BiIn2As (space group I-42d), temperature: 300 by Boltzmann equation in PBEsol (remark: without scattering by electrons) => mean lattice thermal conductivity at 300 K by the Boltzmann equation in PBEsol 3.60 W/(m K), lattice thermal conductivity in its worst direction at 300 K by the Boltzmann equation in PBEsol 3.58 W/(m K), ratio of the best direction's lattice thermal conductivity to the worst's at 300 K by the Boltzmann equation in PBEsol 1.01
cotunnite HfO2, temperature: 300 by Boltzmann equation in PBEsol => mean lattice thermal conductivity at 300 K by the Boltzmann equation in PBEsol 7.98 W/(m K), lattice thermal conductivity in its worst direction at 300 K by the Boltzmann equation in PBEsol 6.57 W/(m K), ratio of the best direction's lattice thermal conductivity to the worst's at 300 K by the Boltzmann equation in PBEsol 1.35, mean width of the phonons, as a share of their frequency, at 300 K by the Boltzmann equation in PBEsol 2.00 %, share of the lattice thermal conductivity that is tunnelling between modes at 300 K by the Boltzmann equation in PBEsol 5.00 %; vs experiment: HfO2 (monoclinic, P21/c): thermal conductivity 1.67 W/(m K) (311 K)
GaGe2Sb (space group I-42d), temperature: 300 by Boltzmann equation in PBEsol (remark: without scattering by electrons) => mean lattice thermal conductivity at 300 K by the Boltzmann equation in PBEsol 16.92 W/(m K), lattice thermal conductivity in its worst direction at 300 K by the Boltzmann equation in PBEsol 16.18 W/(m K), ratio of the best direction's lattice thermal conductivity to the worst's at 300 K by the Boltzmann equation in PBEsol 1.07
NaCl-type SrO, temperature: 300 by Boltzmann equation in PBEsol => mean lattice thermal conductivity at 300 K by the Boltzmann equation in PBEsol 11.51 W/(m K), lattice thermal conductivity in its worst direction at 300 K by the Boltzmann equation in PBEsol 11.51 W/(m K), ratio of the best direction's lattice thermal conductivity to the worst's at 300 K by the Boltzmann equation in PBEsol 1.00, mean width of the phonons, as a share of their frequency, at 300 K by the Boltzmann equation in PBEsol 3.27 %, share of the lattice thermal conductivity that is tunnelling between modes at 300 K by the Boltzmann equation in PBEsol 1.04 %; vs experiment: thermal conductivity 5 W/(m K) (cubic, 293 K)
CaAl4O7 (space group C2/c), temperature: 300 by Boltzmann equation in PBEsol => mean lattice thermal conductivity at 300 K by the Boltzmann equation in PBEsol 5.61 W/(m K), lattice thermal conductivity in its worst direction at 300 K by the Boltzmann equation in PBEsol 4.20 W/(m K), ratio of the best direction's lattice thermal conductivity to the worst's at 300 K by the Boltzmann equation in PBEsol 1.79, mean width of the phonons, as a share of their frequency, at 300 K by the Boltzmann equation in PBEsol 2.16 %, share of the lattice thermal conductivity that is tunnelling between modes at 300 K by the Boltzmann equation in PBEsol 13.76 %
huntite-type YGa3B4O12, temperature: 300, grain: 20 by Boltzmann equation in PBEsol => mean lattice thermal conductivity at 300 K by the Boltzmann equation in PBEsol 3.60 W/(m K), lattice thermal conductivity in its worst direction at 300 K by the Boltzmann equation in PBEsol 3.19 W/(m K), ratio of the best direction's lattice thermal conductivity to the worst's at 300 K by the Boltzmann equation in PBEsol 1.38, mean width of the phonons, as a share of their frequency, at 300 K by the Boltzmann equation in PBEsol 2.55 %, share of the lattice thermal conductivity that is tunnelling between modes at 300 K by the Boltzmann equation in PBEsol 16.81 %, mean lattice thermal conductivity in grains of 20 nm at 300 K by the Boltzmann equation in PBEsol 2.56 W/(m K)
ZnMg4O5 (space group C2/m), temperature: 300 by Boltzmann equation in PBEsol => mean lattice thermal conductivity at 300 K by the Boltzmann equation in PBEsol 14.11 W/(m K), lattice thermal conductivity in its worst direction at 300 K by the Boltzmann equation in PBEsol 9.85 W/(m K), ratio of the best direction's lattice thermal conductivity to the worst's at 300 K by the Boltzmann equation in PBEsol 1.86, mean width of the phonons, as a share of their frequency, at 300 K by the Boltzmann equation in PBEsol 1.58 %, share of the lattice thermal conductivity that is tunnelling between modes at 300 K by the Boltzmann equation in PBEsol 5.35 %
beta-Sr2SiO4 (space group P21/c), temperature: 300 by Boltzmann equation in PBEsol => mean lattice thermal conductivity at 300 K by the Boltzmann equation in PBEsol 1.69 W/(m K), lattice thermal conductivity in its worst direction at 300 K by the Boltzmann equation in PBEsol 1.42 W/(m K), ratio of the best direction's lattice thermal conductivity to the worst's at 300 K by the Boltzmann equation in PBEsol 1.49, mean width of the phonons, as a share of their frequency, at 300 K by the Boltzmann equation in PBEsol 3.60 %, share of the lattice thermal conductivity that is tunnelling between modes at 300 K by the Boltzmann equation in PBEsol 26.00 %
SnGaCuS4 (space group I-4), temperature: 300 by Boltzmann equation in PBEsol => mean lattice thermal conductivity at 300 K by the Boltzmann equation in PBEsol 9.12 W/(m K), lattice thermal conductivity in its worst direction at 300 K by the Boltzmann equation in PBEsol 8.10 W/(m K), ratio of the best direction's lattice thermal conductivity to the worst's at 300 K by the Boltzmann equation in PBEsol 1.38, mean width of the phonons, as a share of their frequency, at 300 K by the Boltzmann equation in PBEsol 1.24 %, share of the lattice thermal conductivity that is tunnelling between modes at 300 K by the Boltzmann equation in PBEsol 0.82 %
AlZn2CuTe4 (space group I-42m), temperature: 300 by Boltzmann equation in PBEsol => mean lattice thermal conductivity at 300 K by the Boltzmann equation in PBEsol 12.25 W/(m K), lattice thermal conductivity in its worst direction at 300 K by the Boltzmann equation in PBEsol 12.04 W/(m K), ratio of the best direction's lattice thermal conductivity to the worst's at 300 K by the Boltzmann equation in PBEsol 1.03, mean width of the phonons, as a share of their frequency, at 300 K by the Boltzmann equation in PBEsol 1.10 %, share of the lattice thermal conductivity that is tunnelling between modes at 300 K by the Boltzmann equation in PBEsol 1.00 %
tetragonal zircon BiVO4 (space group I41/amd), temperature: 300, grain: 20 by Boltzmann equation in PBEsol => mean lattice thermal conductivity at 300 K by the Boltzmann equation in PBEsol 2.32 W/(m K), lattice thermal conductivity in its worst direction at 300 K by the Boltzmann equation in PBEsol 1.97 W/(m K), ratio of the best direction's lattice thermal conductivity to the worst's at 300 K by the Boltzmann equation in PBEsol 1.52, mean width of the phonons, as a share of their frequency, at 300 K by the Boltzmann equation in PBEsol 5.33 %, share of the lattice thermal conductivity that is tunnelling between modes at 300 K by the Boltzmann equation in PBEsol 17.23 %, mean lattice thermal conductivity in grains of 20 nm at 300 K by the Boltzmann equation in PBEsol 1.56 W/(m K); vs experiment: BiVO4 (C2/c): thermal conductivity 1.74 W/(m K) (polycrystal, 96% dense, 295 K, laser flash diffusivity with DSC heat capacity)
BiSr3N (space group Pm-3m), temperature: 300 by Boltzmann equation in PBEsol => mean lattice thermal conductivity at 300 K by the Boltzmann equation in PBEsol 2.92 W/(m K), lattice thermal conductivity in its worst direction at 300 K by the Boltzmann equation in PBEsol 2.92 W/(m K), ratio of the best direction's lattice thermal conductivity to the worst's at 300 K by the Boltzmann equation in PBEsol 1.00, mean width of the phonons, as a share of their frequency, at 300 K by the Boltzmann equation in PBEsol 3.47 %, share of the lattice thermal conductivity that is tunnelling between modes at 300 K by the Boltzmann equation in PBEsol 7.54 %
BaSe3 (space group P-421m), temperature: 300, grain: 20 by Boltzmann equation in PBEsol => mean lattice thermal conductivity at 300 K by the Boltzmann equation in PBEsol 1.12 W/(m K), lattice thermal conductivity in its worst direction at 300 K by the Boltzmann equation in PBEsol 1.12 W/(m K), ratio of the best direction's lattice thermal conductivity to the worst's at 300 K by the Boltzmann equation in PBEsol 1.00, mean width of the phonons, as a share of their frequency, at 300 K by the Boltzmann equation in PBEsol 3.26 %, share of the lattice thermal conductivity that is tunnelling between modes at 300 K by the Boltzmann equation in PBEsol 8.83 %, mean lattice thermal conductivity in grains of 20 nm at 300 K by the Boltzmann equation in PBEsol 0.67 W/(m K); vs experiment: thermal conductivity 1.07 W/(m K) (polycrystal, 295 K, total thermal conductivity of a semiconductor)
Nb2Ni4O9 (space group P-3c1), temperature: 300, grain: 20 by Boltzmann equation in PBEsol (remark: without scattering by spins) => mean lattice thermal conductivity at 300 K by the Boltzmann equation in PBEsol 5.61 W/(m K), lattice thermal conductivity in its worst direction at 300 K by the Boltzmann equation in PBEsol 4.80 W/(m K), ratio of the best direction's lattice thermal conductivity to the worst's at 300 K by the Boltzmann equation in PBEsol 1.25, mean lattice thermal conductivity in grains of 20 nm at 300 K by the Boltzmann equation in PBEsol 2.41 W/(m K)
Ga2Ge2S5 (space group Pna21), temperature: 300 by Boltzmann equation in PBEsol => mean lattice thermal conductivity at 300 K by the Boltzmann equation in PBEsol 1.87 W/(m K), lattice thermal conductivity in its worst direction at 300 K by the Boltzmann equation in PBEsol 1.40 W/(m K), ratio of the best direction's lattice thermal conductivity to the worst's at 300 K by the Boltzmann equation in PBEsol 1.60, mean width of the phonons, as a share of their frequency, at 300 K by the Boltzmann equation in PBEsol 1.54 %, share of the lattice thermal conductivity that is tunnelling between modes at 300 K by the Boltzmann equation in PBEsol 9.43 %
CaLi2SiO4 (space group I-42m), temperature: 300 by Boltzmann equation in PBEsol => mean lattice thermal conductivity at 300 K by the Boltzmann equation in PBEsol 6.89 W/(m K), lattice thermal conductivity in its worst direction at 300 K by the Boltzmann equation in PBEsol 4.99 W/(m K), ratio of the best direction's lattice thermal conductivity to the worst's at 300 K by the Boltzmann equation in PBEsol 1.57, mean width of the phonons, as a share of their frequency, at 300 K by the Boltzmann equation in PBEsol 1.95 %, share of the lattice thermal conductivity that is tunnelling between modes at 300 K by the Boltzmann equation in PBEsol 5.70 %
Mg3NiO4 (space group Pm-3m), temperature: 300, grain: 20 by Boltzmann equation in PBEsol (remark: without scattering by spins) => mean lattice thermal conductivity at 300 K by the Boltzmann equation in PBEsol 33.92 W/(m K), lattice thermal conductivity in its worst direction at 300 K by the Boltzmann equation in PBEsol 33.92 W/(m K), ratio of the best direction's lattice thermal conductivity to the worst's at 300 K by the Boltzmann equation in PBEsol 1.00, mean lattice thermal conductivity in grains of 20 nm at 300 K by the Boltzmann equation in PBEsol 10.03 W/(m K)
BeZn3O4 (space group I-42m), temperature: 300 by Boltzmann equation in PBEsol => mean lattice thermal conductivity at 300 K by the Boltzmann equation in PBEsol 21.96 W/(m K), lattice thermal conductivity in its worst direction at 300 K by the Boltzmann equation in PBEsol 20.48 W/(m K), ratio of the best direction's lattice thermal conductivity to the worst's at 300 K by the Boltzmann equation in PBEsol 1.11, mean width of the phonons, as a share of their frequency, at 300 K by the Boltzmann equation in PBEsol 0.92 %, share of the lattice thermal conductivity that is tunnelling between modes at 300 K by the Boltzmann equation in PBEsol 0.87 %
ZnCd2Te3 (space group Cc), temperature: 300 by Boltzmann equation in PBEsol => mean lattice thermal conductivity at 300 K by the Boltzmann equation in PBEsol 4.45 W/(m K), lattice thermal conductivity in its worst direction at 300 K by the Boltzmann equation in PBEsol 4.30 W/(m K), ratio of the best direction's lattice thermal conductivity to the worst's at 300 K by the Boltzmann equation in PBEsol 1.10, mean width of the phonons, as a share of their frequency, at 300 K by the Boltzmann equation in PBEsol 1.86 %, share of the lattice thermal conductivity that is tunnelling between modes at 300 K by the Boltzmann equation in PBEsol 2.70 %
Cu2Ga2SeS3 (space group C2), temperature: 300 by Boltzmann equation in PBEsol => mean lattice thermal conductivity at 300 K by the Boltzmann equation in PBEsol 10.97 W/(m K), lattice thermal conductivity in its worst direction at 300 K by the Boltzmann equation in PBEsol 9.96 W/(m K), ratio of the best direction's lattice thermal conductivity to the worst's at 300 K by the Boltzmann equation in PBEsol 1.20, mean width of the phonons, as a share of their frequency, at 300 K by the Boltzmann equation in PBEsol 1.84 %, share of the lattice thermal conductivity that is tunnelling between modes at 300 K by the Boltzmann equation in PBEsol 1.00 %
olivine-type Ca2SiSe4, temperature: 300 by Boltzmann equation in PBEsol => mean lattice thermal conductivity at 300 K by the Boltzmann equation in PBEsol 1.70 W/(m K), lattice thermal conductivity in its worst direction at 300 K by the Boltzmann equation in PBEsol 1.06 W/(m K), ratio of the best direction's lattice thermal conductivity to the worst's at 300 K by the Boltzmann equation in PBEsol 2.21, mean width of the phonons, as a share of their frequency, at 300 K by the Boltzmann equation in PBEsol 2.10 %, share of the lattice thermal conductivity that is tunnelling between modes at 300 K by the Boltzmann equation in PBEsol 13.00 %
TiGeO4 (space group Cmmm), temperature: 300 by Boltzmann equation in PBEsol => mean lattice thermal conductivity at 300 K by the Boltzmann equation in PBEsol 16.47 W/(m K), lattice thermal conductivity in its worst direction at 300 K by the Boltzmann equation in PBEsol 10.65 W/(m K), ratio of the best direction's lattice thermal conductivity to the worst's at 300 K by the Boltzmann equation in PBEsol 2.28, mean width of the phonons, as a share of their frequency, at 300 K by the Boltzmann equation in PBEsol 2.69 %, share of the lattice thermal conductivity that is tunnelling between modes at 300 K by the Boltzmann equation in PBEsol 3.10 %
Ga4TiO8 (space group C2/m), temperature: 300, grain: 20 by Boltzmann equation in PBEsol => mean lattice thermal conductivity at 300 K by the Boltzmann equation in PBEsol 8.83 W/(m K), lattice thermal conductivity in its worst direction at 300 K by the Boltzmann equation in PBEsol 4.15 W/(m K), ratio of the best direction's lattice thermal conductivity to the worst's at 300 K by the Boltzmann equation in PBEsol 3.79, mean width of the phonons, as a share of their frequency, at 300 K by the Boltzmann equation in PBEsol 2.64 %, share of the lattice thermal conductivity that is tunnelling between modes at 300 K by the Boltzmann equation in PBEsol 5.81 %, mean lattice thermal conductivity in grains of 20 nm at 300 K by the Boltzmann equation in PBEsol 4.26 W/(m K)
kesterite SnZnCu2S4, temperature: 300, grain: 20 by Boltzmann equation in PBEsol => mean lattice thermal conductivity at 300 K by the Boltzmann equation in PBEsol 12.22 W/(m K), lattice thermal conductivity in its worst direction at 300 K by the Boltzmann equation in PBEsol 12.13 W/(m K), ratio of the best direction's lattice thermal conductivity to the worst's at 300 K by the Boltzmann equation in PBEsol 1.02, mean width of the phonons, as a share of their frequency, at 300 K by the Boltzmann equation in PBEsol 1.25 %, share of the lattice thermal conductivity that is tunnelling between modes at 300 K by the Boltzmann equation in PBEsol 0.99 %, mean lattice thermal conductivity in grains of 20 nm at 300 K by the Boltzmann equation in PBEsol 2.31 W/(m K); vs experiment: thermal conductivity 4.72 W/(m K) (300 K)